DFT results

hexagonal WO3 (space group P6/mmm, no. 191), -1% equibiaxial strain in (11-20) / MS-PBEl / theoretical band gap E_g: 0.8 eV [experiment: WO3 (P6/mmm): band gap 2.81 eV (nanostructure, UV-vis diffuse reflectance)]
Ga4AlN2Sb3 (space group R3m, no. 160) / r²SCAN / V/N: 21 Å³/atom